Simulation summary

We ran hybrid DFT (HSE06) on α-SrGeO3 and found that its calculated least direct gap is 5.34 eV. In experiments on SrGeO3 (cubic perovskite, Pm-3m), the smallest direct gap is 3.5 eV.

We ran DFT (r2SCAN) on the (110) face of CoSmSrO4 (space group I4mm, tetragonal) (without spin polarization) (remark: 4f levels left out) and found that its ionization energy is 4.76 eV.

When Ca2SF2 (space group P-3m1, trigonal) is calculated with DFT (r2SCAN), the bulk modulus is 73 GPa.

We ran r2SCAN, for the best-conducting or the mean polarisation on YZr2N3 (space group P-3m1) and found that its energy of the lowest plasmon for the best-conducting or the mean polarisation is 2.62 eV.

When CdCu2GeTe2S2 (space group C2, monoclinic) is calculated with DFT (r2SCAN), the volume is 23.9 Å³/atom.

We ran r2SCAN+rVV10 on CsPdBi (space group P21/m) and found that its density is 7.15 g/cm³, its energy above competing phases is 45 meV/atom, its cohesive energy is 2.98 eV/atom and its states at Fermi level is 0.22 per eV per atom.

We ran r2SCAN+rVV10 on the (100) face of TeSe2 (space group C2, monoclinic) and found that its surface energy is 0.20 J/m2.

When HfMgO3 (space group R3c, rhombohedral) is calculated with r2SCAN+rVV10, the density is 7.39 g/cm³, the energy above competing phases is 41 meV/atom and the cohesive energy is 6.90 eV/atom.

When BaCu2Ge (space group Pmmn) is calculated with DFT (r2SCAN), the resistivity at 300 K of a square wire 8 nm wide in r2SCAN, with any correction for spin-orbit coupling is 42.2 μΩ cm, the Drude lifetime of the electrons at 300 K in r2SCAN, with any correction for spin-orbit coupling is 16.0 fs, the phonon-limited resistivity at 77 K by Ziman's formula in r2SCAN, with any correction for spin-orbit coupling is 6.63 μΩ cm, the plasma energy in r2SCAN, with any correction for spin-orbit coupling is 3.01 eV, the rise of the phonon-limited resistivity with temperature at 300 K in r2SCAN, with any correction for spin-orbit coupling is 0.348 % per K and the ratio of the highest to the lowest resistivity by direction is 5.00.

When BiNiSe (space group P213) is calculated with r2SCAN+rVV10, the volume is 19.7 Å³/atom.

We ran hybrid DFT (HSE06) on Zn3K2O4 (space group C2/c, monoclinic) and found that its lattice thermal conductivity in its best direction at 300 K by the Boltzmann equation in HSE06 is 3.35 W/(m K).

We ran rev-vdW-DF2 on BeLiAs (space group P4/nmm, tetragonal) and found that its density is 3.51 g/cm³ and its energy above competing phases is -100 meV/atom. When it is measured, the density is 3.41 g/cm³ (ZrSiS type, single crystal).

When Sn2Ca6NF (space group Fm-3m, cubic) is calculated with perturbation theory (r2SCAN), the electronic permittivity, as AMSET was given it is 14.4.

We ran Meep, on r2SCAN on CaPd2O4 (space group I41/a) and found that its wire-grid extinction ratio at 248 nm is 13.9 dB and its wire-grid transmittance at 248 nm is 41 %.

We ran r2SCAN+rVV10 on Y4As3S (space group I4/mmm) and found that its density is 5.39 g/cm³, its energy above competing phases is 0 meV/atom, its cohesive energy is 5.70 eV/atom and its states at Fermi level is 0.20 per eV per atom.

We ran DFT (r2SCAN) on ZrGeSi (space group Cmcm, orthorhombic) and found that its mean linear thermal expansion at 300 K in the full quasi-harmonic approximation by r2SCAN is 9.9 10⁻⁶/K and its share of the positive part of the expansion at 300 K that modes with a negative Grüneisen parameter cancel, by r2SCAN is 0.00 %.